Within DFT-HSE06, Ba3Ca2SnS6 (space group C2, No. 5) is found to have a calculated bandgap energy of 2.56 eV.

Within DFT-r2SCAN, ScVO4 (space group Cmcm, No. 63) is found to have a CBM effective mass of 1.15 mₑ.

Fe2Zn2Ge (space group P-3m1, No. 164) was studied in LAK, where its magnetization M equals 0.98 μB per atom.

Cs2TeBr3Cl3 (space group Cm, No. 8) was studied in DFT-PBEsol (remark: doubtful: it relaxed to a cell whose proportions differ from the given one's by over 8%; without LO-TO splitting), where its top zone-centre optical mode equals 254 cm^-1.

FeB-type LaSi (space group Pnma, No. 62) was studied in DFT-PBEsol, where its lattice parameter a equals 8.356 Å, its unit-cell parameter b equals 3.963 Å, its unit-cell edge length c equals 5.983 Å, its calculated density equals 5.599 g/cm^3 and its average nearest-neighbor distance equals 2.801 Å. Measurements on it find a = 8.38, b = 3.99, c = 6.02 Å (diffraction, on the paper's own axes) and a density of 5.386 g/cm³ (orthorhombic, X-ray density).

Mo2CSi (space group Pmn21, No. 31) was studied in DFT-PBEsol, where its intrinsic resistivity at 300 K equals 65.1 uOhm cm.

AgInSe2 (space group R-3m, No. 166) ((11-20) plane strained biaxially by -0.75%) was studied in DFT-r2SCAN, where its cell volume per atom equals 22.4 A^3/atom. In experiments on unstrained AgInSe2 (I-42d), the volume is 27.27 Å³/atom (diffraction).

MoGe (space group P213, No. 198) was studied in r2SCAN-L, where its cell volume per atom equals 15.5 A^3/atom.

Within DFT (LDA), BaAuZnIn (space group R3m, No. 160) is found to have an electronic DOS in a window of about ±0.2 eV centered on the Fermi energy of 0.760 states/eV per atom and an avg. Fermi velocity v_F of 3.905 10⁵ m/s.

SiSe2 (space group I-42d, No. 122) was studied in HSE06+D3(BJ), where its calculated bandgap energy equals 3.04 eV. When SiSe2 (phase not stated) is measured, the band gap is 2.4 eV.

Zr4CN3 (space group Pm, No. 6) was studied in HISS+SOC, where its calculated bandgap energy equals 0.00 eV.

Mg3PtCu2 (space group P4/mmm, No. 123) was studied in DFT-HSE06, where its electronic DOS in a window of about ±0.2 eV centered on the Fermi energy equals 0.277 states/eV per atom.

ZrSn2S4Se2 (space group P3m1, No. 156) (at p = 3 GPa) was studied in r2SCAN+D3(BJ) (remark: without LO-TO splitting), where its top zone-centre optical mode equals 362 cm^-1.

Ru2PtCu2Al3 (space group Cmm2, No. 35) was studied in DFT-HSE06, where its cell volume per atom equals 13.5 A^3/atom.

Within vdW-DF3-opt2, Na2LaScSeS3 (space group Pm, No. 6) ((010)-plane biaxial strain: +2%, cell clamped out of plane) is found to have a calculated minimum vertical band gap of 1.866 eV.

Cd3Se2Te (space group P3m1) was studied in DFT-r2SCAN, where its lowest zone-center optical phonon frequency (negative if imaginary) equals 27.46 cm^-1.

Within HISS, Mo3S3SeTe2 (space group Cm, No. 8) is found to have a calculated bandgap energy of 1.25 eV.

Within DFT (LDA), Ti2ZnAl3 (space group Cmmm, No. 65) is found to have an E_f of -0.42 eV per atom.

Ga2Al5P4As3 (space group R3m, No. 160) was studied in DFT (LDA) (remark: doubtful: it includes the strain energy of another functional's geometry), where its E_f equals -0.51 eV per atom.

HfTiN2S (space group I4mm, No. 107) ((001) plane strained biaxially by -0.5%) was studied in DFT-PBEsol (remark: without LO-TO splitting), where its top zone-centre optical mode equals 683 cm^-1.

N2SeS2O2 (space group C2/c, No. 15) (at p = 1 GPa) was studied in GLLB-SC, where its calculated minimum vertical band gap equals 2.159 eV.

Within SG4, Co4Si3Ge5 (space group P-43m, No. 215) is found to have an electronic DOS in a window of about ±0.4 eV centered on the Fermi energy of 0.449 states/eV per atom and a mixing energy relative to CoSi2 and CoGe2 in the Fm-3m structure of 38.40 meV per atom.

Within M06-2X, KBaSeI (space group P4/mmm) is found to have a calculated bandgap energy of 5.11 eV.

Within DFT-PBEsol, CsRb2TlCl6 (space group R3) is found to have a total (electronic + ionic) dielectric constant of 6.3.